Computed values

According to DFT-PBEsol, Zn substituting for Ni in CoNi3Si8 (space group Pm-3m) (1 in 6) has a lattice constant a of 5.414 Å, a mean distance from the doped site to its 8 nearest neighbours of 2.438 Å and a change in volume per atom of 3.423 %.

According to DFT-PBEsol, rock-salt cadmium monosulfide (space group Fm$\bar{3}$m) has a lattice constant a of 5.406 Å, a density of 6.075 g/cm³, a mean distance to the nearest neighbour of 2.703 Å and a shortest distance between two atoms of 2.703 Å. As measured, it has a = 5.464 Å (powder). As measured, CdS (greenockite, P63mc) has a density of 4.824 g/cm³ (calculated from cell, X-ray cell).

According to DFT-PBE, the $\mathrm{Al_{Si}}$ defect (site 1 of 2) in GeO$_{8}$Si$_{3}$ (space group Cmmm) (1 of 6 replaced) has a lattice constant a of 6.104 Å, a lattice constant b of 6.098 Å, a lattice constant c of 5.544 Å, a mean distance from the doped site to its 6 nearest neighbours of 1.886 Å and a change in volume per atom of 1.774 %.

According to DFT-PBEsol, scheelite-type lead tungsten oxide has a lattice constant a of 5.464 Å, a lattice constant c of 11.91 Å, a density of 8.499 g/cm³, a mean distance to the nearest neighbour of 1.932 Å and a shortest distance between two atoms of 1.800 Å. In experiments on it, a = 5.445, c = 12.05 Å (scheelite) and the density is 8.3 g/cm³ (scheelite, single crystal).

According to DFT-PBE, the $\mathrm{N_{O}}$ defect (next to 1 Ta) in Ba$_{2}$FeTaO$_{6}$ (barium iron tantalate) (space group P4/mmm) (4.17% N substitution) has a lattice constant a of 4.030 Å, a lattice constant c of 8.477 Å, a mean distance from the doped site to its nearest neighbour of 1.808 Å and a change in volume per atom of 0.073 %.

According to PBE+D3(BJ), the $\mathrm{Re_{Mo}}$ defect in MoSSe (space group P$\bar{3}$m1) (at a (0001) biaxial strain of -3% (ordered structure's axes), site fraction 1/8) has a lattice constant a of 3.115 Å, a lattice constant c of 12.52 Å, a mean distance from the doped site to its 6 nearest neighbours of 2.449 Å and a change in volume per atom of -0.364 %.

At the PBE+D3(BJ) level, Cl substituting for S (site 1 of 5) in Sn3S5Se (space group P3m1) (1 in 20) shows a lattice constant a of 3.707 Å, a lattice constant c of 17.65 Å, a mean distance from the doped site to its 3 nearest neighbours of 2.758 Å and a change in volume per atom of 0.761 %.

According to DFT-PBE, BiO$_{3}$Ru (space group R3c) has a lattice constant a of 5.796 Å and a lattice constant c of 12.74 Å.